Simulation summary

We ran r²SCAN on PbZn3SSe3 [Cm] (in the unit cell of HgZn3SSe3) and found that its theoretical bandgap is 1.0 eV.

We ran r²SCAN on Hf2MoN3 [Immm] and found that its density of states within about 0.2 eV of the Fermi energy is 0.346 states/eV per atom.

We ran MACE-MPA-0 (machine-learned potential) on TaNiSi [F-43m] (-1% biaxial strain in the (001) plane) and found that its strain energy is 3.177 meV/atom and its half-trace of the in-plane stress tensor (compression negative) is -3.427 GPa.

Experiment gives unstrained Ir (Fm-3m) a volume of 14.15 Å³/atom (diffraction). When fcc Ir [Fm-3m] (+0.8% biaxial strain in the (111) plane) is calculated with PET-OMAD-S (machine-learned potential), the V/N is 14 Å3/atom.